Simulation summary

BaTa$_{10}$Ru$_{8}$ (No. 123) by r²SCAN => total magnetic moment per atom 0.00 μB per atom
AlVO$_{4}$ (aluminum orthovanadate) (No. 2) by r2SCAN+U => total magnetic moment per atom 0.00 μB per atom
Ag$_{2}$MgBe$_{3}$Al$_{2}$Te$_{8}$ (No. 1) by r2SCAN+rVV10 => volume per atom 27.5 A^3/atom
Fe2CoSn (Cmcm) by r²SCAN => G 57 GPa, Young's modulus (Y) 148 GPa
TaNbC (No. 62) by r²SCAN => bulk elastic modulus 255 GPa
LiGd$_{2}$SiB$_{3}$O$_{10}$ (No. 4) by HSE06 => calculated band gap E$_{g}$ 6.83 eV
MoNi4Cu2Pb (I-4m2) by r²SCAN => G 35 GPa, Young's modulus (Y) 95 GPa
ScNi4As2 (Cmmm), (010) surface, no spin by r²SCAN => electron work function 3.29 eV
fluorite-type nickel disilicide by r2SCAN, from the Fermi surface => average Drude plasma frequency 5.46 eV [measured: plasma energy 4.6 eV (Drude fit to optical constants)]
Ag$_{2}$Hg$_{2}$SiSe$_{3}$S$_{2}$ (No. 5) by r²SCAN => crystallographic density D$_{x}$ 6.21 g/cc, atomisation energy per atom 2.81 eV atom⁻¹
PdO (Fm-3m) by HSE06 => calculated band gap E$_{g}$ 1.78 eV [measured: PdO (P42/mmc): band gap 1.0 eV]
Y3Ga5O12 (Ia-3d) by r²SCAN => crystallographic density D$_{x}$ 5.79 g/cc, E$_{compound}$ − E$_{competing}$ phases -49 meV per atom, atomisation energy per atom 5.85 eV atom⁻¹ [measured: density 5.79 g/cm³ (single crystal)]
Ti3TaIr2O (Fd-3m), (110) surface by r²SCAN => surface formation energy 2.43 J/m^2
Na$_{2}$Li$_{6}$Ti$_{12}$B$_{32}$I (No. 166) by r²SCAN => formation energy from the elements -0.85 eV atom⁻¹
BaCaTi2O6 (Pmc21), (010) surface by r²SCAN => E$_{vac}$ − E$_{VBM}$ 6.29 eV
Nb2N3 (Pnma), (013) surface by r²SCAN => surface formation energy 1.52 J/m^2
EuYRh6B4 (Pmmm), neutral Y vacancy, Y-rich by r²SCAN => formation enthalpy 2.55 eV
Cs7TlSbTe4F23 (P1) by r2SCAN+rVV10 => total magnetic moment per atom 0.00 μB per atom
Ru$_{2}$NbO$_{6}$ (No. 113) by r²SCAN => formation energy from the elements -1.78 eV atom⁻¹
Mo$_{3}$B$_{2}$ (No. 127) by RPBE => carbon adsorption energy minus oxygen adsorption energy calculated with the RPBE functional 3.18 eV
Ta$_{2}$S (No. 130) by r2SCAN+rVV10 => formation energy from the elements -0.67 eV atom⁻¹
MgZn$_{2}$Mo$_{2}$O$_{9}$ (No. 11) by r²SCAN => bulk elastic modulus 48 GPa
NaMg$_{26}$Se$_{26}$I (No. 216) by HSEsol => crystallographic density D$_{x}$ 3.31 g/cc, E$_{compound}$ − E$_{competing}$ phases 64 meV per atom
Mn$_{5}$FeN$_{2}$ (No. 65) by r²SCAN => G 90 GPa, Young's modulus (Y) 216 GPa
NbPt$_{3}$ (No. 139) by r²SCAN => total magnetic moment per atom 0.00 μB per atom
Ni2Pt3 (P-1) by r²SCAN => crystallographic density D$_{x}$ 16.90 g/cc, E$_{compound}$ − E$_{competing}$ phases 56 meV per atom, atomisation energy per atom 5.34 eV atom⁻¹, D(E$_{F}$) 0.76 per eV per atom
Bi$_{2}$Zr$_{6}$O$_{15}$ (No. 2) by HSE06 => calculated band gap E$_{g}$ 3.55 eV
Zr$_{5}$Si$_{3}$N (No. 193) by r²SCAN => bulk elastic modulus 158 GPa
TiV$_{4}$O$_{12}$ (No. 148) by r2SCAN+U => formation energy from the elements -2.46 eV atom⁻¹
PaS$_{2}$(0001) slab (No. 164) by r2SCAN+rVV10 => surface formation energy 0.13 J/m^2
Co2Sn3Te3 (P21/c) by r2SCAN+rVV10 => crystallographic density D$_{x}$ 7.55 g/cc, E$_{compound}$ − E$_{competing}$ phases 8 meV per atom, atomisation energy per atom 3.72 eV atom⁻¹ [measured: CoSn1.5Te1.5 (alloy, trigonal, R-3): density 7.5 g/cm³ (calculated from X-ray cell)]
Sc$_{5}$As$_{2}$S(100) slab (No. 62) by r²SCAN => surface formation energy 1.24 J/m^2